DFT-r2SCAN gives Lu6WO12 [P21/c] a volume per atom of 12.9 Å^3/atom.
r2SCAN+U predicts that GeO6TiV [P42nm] has a volume per atom of 9.9 Å^3/atom.
r2SCAN+rVV10 predicts that Bi2F4Hg4O4Ta [P-1] has a volume per atom of 16.2 Å^3/atom.
In experiments on F2OPb2 (P42/nmc), the volume is 19.02 Å³/atom (diffraction). DFT-HSE06 predicts that F2OPb2 [P42/nmc] has a volume per atom of 19.9 Å^3/atom.